Calculated properties

[DFT-HSE06] Ni3Mo2Al [P4/mmm]: mean atomic volume = 12 Å³/atom
[DFT-PBEsol] Li4CdP2 [R-3m]: mean atomic volume = 19 Å³/atom
[DFT (LDA)] KCsTeSe [P3m1], +1.2% uniaxial strain along [11-20]: mean atomic volume = 40 Å³/atom
[DFT-r2SCAN] AlCr2YO6 [R3]: mean atomic volume = 10 Å³/atom
[DFT-r2SCAN] AlYN2 [C2/m]: mean atomic volume = 12 Å³/atom
[PET-OMat-S (machine-learned potential)] Ag3TeSe3Br [R3m]: mean atomic volume = 30 Å³/atom
[DFT-PBEsol] Lu2OS2 [P21/c], at 7.5 GPa: mean atomic volume = 17 Å³/atom
[DFT-PBEsol] ZrSc8P6 [R-3], at 1.5 GPa: mean atomic volume = 19 Å³/atom
[DFT-PBEsol] In9Ir2Sr [P6/mmm], +1.2% biaxial strain in the (11-20) plane: mean atomic volume = 24 Å³/atom
[DFT-HSE06] La2SrBaN2O2 [R3m], R3m order with 10% unlike pairs: mean atomic volume = 19 Å³/atom
[PET-OMAD-S (machine-learned potential)] Zn3Pb3SeTe5 [P2/m]: mean atomic volume = 27 Å³/atom
[SOGGA] B19 PdTi [Pmma], +0.5% uniaxial strain along [001]: mean atomic volume = 15 Å³/atom; vs measured: unstrained PdTi (Pm-3m): volume 16.08 Å³/atom (diffraction)
[DFT-HSE06] Sc4P3Bi [Pm-3m]: mean atomic volume = 21 Å³/atom
[DFT-HSE06] Al2Au2Sr [P4/nmm]: mean atomic volume = 21 Å³/atom
[MACE-MPA-0 (machine-learned potential)] Zn2Cd2MgO5 [C2221]: mean atomic volume = 14 Å³/atom
[HSE06+D3] cyclohexasulfur (S), +0.75% biaxial strain in the (0001) plane: mean atomic volume = 26 Å³/atom; vs measured: unstrained S (R-3): volume 24.10 Å³/atom (diffraction)
[r2SCAN+D3(BJ)] Zr2HfS5Te [P1], P1 order with 67% unlike pairs: mean atomic volume = 24 Å³/atom
[BLYP] Ca6Mg2CN [P4/mmm], at 2 GPa: mean atomic volume = 26 Å³/atom
[TM] Cs6AgAuO2 [P-6m2]: mean atomic volume = 37 Å³/atom
[SOGGA] Lu2NBi [P4/nmm]: mean atomic volume = 21 Å³/atom
[Stillinger-Weber (force field)] ordered Cd0.8Zn0.2Se [I-4]: mean atomic volume = 27 Å³/atom
[DFT-PBEsol] AlAu5 [Pmmn]: mean atomic volume = 17 Å³/atom
[DFT-r2SCAN] Bi4Mg4Sr3BaS2 [Amm2]: mean atomic volume = 30 Å³/atom
[DFT-PBEsol] Pt5Ir [C2/m], at 12 GPa: mean atomic volume = 14 Å³/atom